Calculated properties

Formula, Space group, System, Theory, Remark, Result, experiment
Ca2CuO2Cl2, No. 139, -, HSE, -, computed band gap 0.00 eV, optical gap = 2.04 eV (charge-transfer peak in steady-state reflectivity at room temperature)
Sr2Ga3, No. 43, -, BEEF-vdW, -, density of states within about 0.4 eV of the Fermi level 0.543 states/eV per atom, -
MoRh2Cu, No. 139, -, SevenNet-l3i5 (machine-learned potential), -, elastic constant C44 85.83 GPa; Poisson's ratio (Hill average) 0.383; longitudinal speed of sound in a polycrystal 5.013 km/s; transverse speed of sound in a polycrystal 2.182 km/s; elastic Debye temperature 304.0 K, -
BaAu12, No. 12, "neutral gold vacancy (VAu) (site 2 of 6), 26-atom cell", GGA-PBEsol, -, density of states within about 0.4 eV of the Fermi level 0.278 states/eV per atom, -
HfVO4, No. 12, -, HSE, -, largest spin moment on one atom 0.793 μB, -
GdNi2O4, I41/a, "neutral Ni-on-Gd antisite, 28-atom cell, from the pure elements", HSE, doubtful: it includes the strain energy of another functional's geometry, formation energy 7.77 eV, -
Sc2AgGa, No. 225, "neutral antisite scandium on the gallium sublattice (ScGa), 32-atom cell, from the pure elements", N12, doubtful: it includes the strain energy of another functional's geometry, formation energy 2.97 eV, -
Ca2Rh, I4/mcm, -, HSE, -, density of states within about 0.4 eV of the Fermi level 0.440 states/eV per atom, -
YPd3Au4, No. 139, "(100) surface, 10.2 Å film", GGA-PBEsol, -, density of states within about 0.2 eV of the Fermi level 0.470 states/eV per atom, -
Sc3AuO, No. 140, "neutral gold vacancy (VAu), 30-atom cell, from the pure elements", OFR2, doubtful: it includes the strain energy of another functional's geometry, formation energy 4.18 eV, -
A15 Cr3Ge, -, "gold-on-chromium substitution (AuCr), 1 in 24", HSE, -, density of states within about 0.4 eV of the Fermi level 0.544 states/eV per atom, -
fluorite-type PtSn2, Fm-3m, "Sb substituting for Pt, 1 in 8", GGA-PBEsol, doubtful, substitution energy 2.82 eV, -
Ta2Co3Sn, No. 194, "(10-10) surface, 8.6 Å film", GGA-PBEsol, -, surface energy 3.02 J/m², -
NbMo2ReS8, No. 44, "neutral sulfur interstitial (S_i), 24-atom cell", r2SCAN+D3(BJ), "doubtful: the cells may differ in a second way, such as a distortion that only some of them made, so their differences needn't come from the stated change", largest shift of a host atom 1.001 Å, -
GeSiO4, No. 109, "neutral antisite silicon on the germanium sublattice (SiGe), 48-atom cell, from the pure elements", r2SCAN+rVV10, -, formation energy -3.14 eV, -
Ge3S2I2, No. 12, -, r²SCAN, -, electron effective mass 0.20 electron masses, -
Mg2GeO4, No. 70, -, HSE, -, formation energy -2.30 eV per atom, -
BaAgSi, No. 71, "(100) surface, 6.7 Å film", GGA-PBEsol, -, surface energy 0.81 J/m², -
FeIr2Rh, I4/mmm, "(100) surface, 3.8 Å film", r²SCAN, -, surface energy 2.85 J/m², -
POF, No. 4, "neutral oxygen vacancy (VO), 36-atom cell", DD-r2SCANH, -, computed widest gap near the Fermi level 6.247 eV; computed gap between filled and empty levels 6.247 eV, -
MgY4Ag5, No. 123, "neutral silver interstitial (Ag_i), 40-atom cell", r²SCAN, -, largest shift of a host atom 1.116 Å, -
La3NPBi, P21/m, "(110) surface, 7.7 Å film", r²SCAN, -, electron affinity 2.85 eV, -
Ti5Se4, I4/m, "Ni substituting for Ti (12-fold site), 1 in 15", GGA-PBEsol, -, substitution energy 0.85 eV, -
InBr2, No. 52, "lead-on-indium substitution (PbIn) (4-fold site), 1 in 16", r²SCAN, -, mean distance from the doped site to its 4 nearest neighbours 2.923 Å; change in volume per atom -0.433 %, -